r²SCAN+rVV10 gives GaCl (gallium(I) chloride) (space group C2/m) (applied [100]–[010] shear of +1.2%) a theoretical smallest direct gap of 0.882 eV.

MN15-L predicts that In<sub>3</sub>KBr<sub>4</sub> (space group Cmmm) has a theoretical smallest direct gap of 1.451 eV.

r²SCAN+D3(BJ) predicts that LiSO<sub>3</sub>F (lithium fluorosulfate) (space group C2/m) ((001) biaxial strain, ε = +0.75%) has a theoretical smallest direct gap of 6.878 eV.

HSE06 predicts that 2H-carborundum (space group P6<sub>3</sub>mc) (initially wurtzite) has a theoretical smallest direct gap of 5.087 eV. In the lab, SiC (3C, F-43m) shows a smallest direct gap of 6.0 eV (298 K).

DD-PBE0 gives wurtz-stannite CdAg<sub>2</sub>SiS<sub>4</sub> (+2.4% (010) biaxial strain, out-of-plane dimension fixed) a theoretical smallest direct gap of 2.243 eV. Measurements on unstrained CdAg2SiS4 (Pmn21) find a band gap of 2.56 eV (powder, diffuse reflectance).

r²SCAN+D4 gives AlLiCs<sub>2</sub>Cl<sub>6</sub> (space group Fm-3m) (at 1 GPa) a theoretical smallest direct gap of 4.787 eV.

HSE06 predicts that Zn<sub>2</sub>BeO<sub>3</sub> (space group Imm2) has a theoretical smallest direct gap of 3.564 eV.

HSE06 predicts that BiBaNa (space group F-43m) has a theoretical smallest direct gap of 1.604 eV.

PBEsol gives ordered Sc<sub>0.875</sub>In<sub>0.125</sub>N (space group Cmmm) a theoretical smallest direct gap of 0.353 eV.

rev-vdW-DF2 gives AlN (space group R3m) a theoretical smallest direct gap of 4.220 eV. Experiment gives AlN (F-43m) a smallest direct gap of 5.93 eV (film, spectroscopic ellipsometry).

DD-r²SCANH predicts that Al<sub>3</sub>P<sub>2</sub>As (space group Imm2) ((001) biaxial strain, ε = -0.8%) has a theoretical smallest direct gap of 2.480 eV.

PBEsol predicts that MgSn<sub>3</sub>Se<sub>2</sub>Te<sub>2</sub> (space group R3m) (in the Pb<sub>3</sub>MgSe<sub>2</sub>Te<sub>2</sub> lattice) (remark: doubtful: the gap is so narrow that the bands may be crossed or inverted) has a theoretical smallest direct gap of 0.259 eV.

HSE06 predicts that Ga<sub>2</sub>MgS<sub>2</sub>Te<sub>2</sub> (space group C2) has a theoretical smallest direct gap of 2.416 eV, a shear modulus (Hill average) of 19.95 GPa, a Young's modulus (Hill average) of 50.38 GPa, a Poisson's ratio (Hill average) of 0.262, a longitudinal speed of sound in a polycrystal of 3.846 km/s and a transverse speed of sound in a polycrystal of 2.183 km/s.

PBEsol gives CdSr<sub>2</sub>TeO<sub>6</sub> (space group Fm-3m) (in the Ba<sub>2</sub>CdTeO<sub>6</sub> lattice) a theoretical smallest direct gap of 0.965 eV. Experiment gives unstrained CdSr2TeO6 (P21/c) a band gap of 3.8 eV (powder, diffuse reflectance).

HSE12s gives Ca<sub>4</sub>AsSbO (space group I4mm) ((100) biaxial strain, ε = -0.8%) a theoretical smallest direct gap of 1.984 eV.

HSE06 gives Ba<sub>3</sub>B<sub>2</sub>Sn<sub>3</sub>O<sub>12</sub> (space group P-62m) (in the Ba<sub>3</sub>B<sub>2</sub>Ti<sub>3</sub>O<sub>12</sub> lattice) a theoretical smallest direct gap of 5.356 eV.